Calculated properties

Compound & Symmetry & Theory & Result & expt. \\
\hline
KMgZr2F11 & Cm & r²SCAN & volume 14 Å³ per atom & - \\
Tl4I3Br & Im-3m & HSE06 & calculated band gap 2.2 eV & - \\
hexagonal SrZnSn & P6$_3$/mmc, #194 & r²SCAN & shear modulus 34 GPa; Young's modulus 81 GPa & - \\
cubic sodium tantalate (NaTaO$_3$) & Im$\bar{3}$, #204 & r²SCAN & volume 12 Å³ per atom & NaTaO3 (Pnma): volume 11.74 Å³/atom (diffraction) \\
Li6MgSiH4 & I4/mmm & r²SCAN & formation energy -0.3 eV per atom & - \\
rhombohedral Ti$_2$NbNi$_9$ & R$\bar{3}$m, #166 & r²SCAN & density 8.53 g/cm³; energy above competing phases 14 meV/atom; cohesive energy 5.20 eV/atom; states at Fermi level 0.44 per eV per atom & - \\
hexagonal Re$_4$Cu$_3$C & P$\bar{6}$m2, #187 & r²SCAN & volume 13 Å³ per atom & - \\
monoclinic Na$_2$CaPbO$_4$ & P2/c, #13 & PBE & calculated least direct gap 1.46 eV & - \\